Experimentally, unstrained C8H10N14O4 (P-1) has a volume of 9.96 Å³/atom (150 K, diffraction). HSE06+D3 predicts that C8H10N14O4 in P-1 (-1% biaxial strain in the (001) plane) has a V/N of 9.8 Å³ per atom.
MS-B86bl gives ordered HfTiHgAl₀.₅Ga₀.₅ in Pmm2 a calculated electronic band gap of 0.00 eV.
TM predicts that Fe₂Mn in P3̄m1 has a net magnetization of 1.73 Bohr magnetons per atom.
r2SCAN meta-GGA predicts that In₄BAs₄Sb in R3m has a mass density of 5.500 g cm⁻³, a ⟨d_NN⟩ of 2.534 Å, an a of 4.224 Å, a c lattice constant of 52.27 Å and an average In-site bond length (4 nearest neighbors) of 2.641 Å.
HSE06 hybrid DFT predicts that NbW2Pt2Al4 in C222 has a calculated electronic band gap of 0.00 eV.
HSE06 hybrid DFT gives Cu₂CdTiSe₄ in Pmm2 (remark: doubtful: it includes the strain energy of another functional's geometry) a ΔE relative to the I4̄2m configuration of 42.99 meV per atom.
SCAN predicts that indium vanadate-III (under 5 GPa) has a calculated electronic band gap of 3.66 eV.
B1WC gives bromine in I4/m a calculated direct gap E_g,dir of 2.771 eV.
rigid-ion Morse (force field) predicts that Mg₂Co₅O₇ in Imm2 has a lowest Γ-point phonon frequency excluding acoustic modes (imaginary reported as negative) of 50.14 cm⁻¹.
r2SCAN meta-GGA predicts that SrY₂S₃ in P3̄m1 (P3m1 ordering, 33% unlike pairs) has a V/N of 22.8 Å³ per atom.
HSE06 hybrid DFT gives CsLiCdSe2 in P2/c a V/N of 29.3 Å³ per atom.
r2SCAN meta-GGA predicts that ZrTi₂PdSi₄ in Pm (+2.4% biaxial strain parallel to (010)) has a density of states within about 0.2 eV of the Fermi energy of 0.431 states/eV per atom, an E(ε) − E(0) of 10.81 meV per atom and an average in-plane normal stress (+ tensile, − compressive) of 4.629 GPa.
vdW-DF-C09 gives InSiTe3 in P-31m (+1% biaxial strain in the (0001) plane) a calculated electronic band gap of 0.42 eV.
HSE03 predicts that CoFe₅ in Amm2 has a net magnetization of 2.62 Bohr magnetons per atom.
optPBE-vdW gives MgLa2Te4 in R-3m a formation enthalpy of -1.31 eV atom⁻¹.
vdW-DF3-opt2 gives Cu₃GeTe₂ in P6₃/mmc a density of states within about 0.4 eV of the Fermi energy of 0.331 states/eV per atom.
r2SCAN meta-GGA gives VAlO₃ in P6₃/mmc (AFM ↑↑↓↓) a largest local spin magnetic moment μ_spin of 1.868 Bohr magnetons and an E − E(FM start) of 0.203 meV per V atom.
PET-MAD-S 1.6 (machine-learned potential) gives Ga₂B₂As₃Sb in P3m1 (+1% biaxial strain parallel to (101̄0)) a V/N of 19.5 Å³ per atom.
WC predicts that Rh₅Cu₃ in Cmmm (same cell size and shape as Pt₅Cu₃) has a density of states within about 0.2 eV of the Fermi energy of 1.584 states/eV per atom.
r2SCAN meta-GGA gives Cu2Co2In3Sn in Pmm2 (remark: doubtful: the result may have an error that comes from the set-up or the analysis) a d_avg (Co site to first-shell neighbours) of 2.752 Å.
PBEsol+D3(BJ) predicts that ordered LiSrAs₀.₇₅P₀.₂₅ in Pm (under 3 GPa) has a calculated direct gap E_g,dir of 0.955 eV.
r2SCAN meta-GGA gives ordered Mg₀.₂₅Cd₀.₂₅Zn₀.₅O in R3m (-2% uniaxial deformation along [0001]) an E(ε) − E(0) of 2.926 meV per atom and an axial stress under uniaxial loading (tensile positive) of -3.491 GPa.
Measurements on unstrained CuAlO2 (R-3m) find a volume of 10.04 Å³/atom (diffraction). r2SCAN meta-GGA gives 3R-cuprous aluminate (+2% uniaxial deformation along [11̄00]) a V/N of 10.0 Å³ per atom.
PET-OMat-S (machine-learned potential) gives Ru₇Co₃ in P6̄m2 a B_0 of 247 GPa.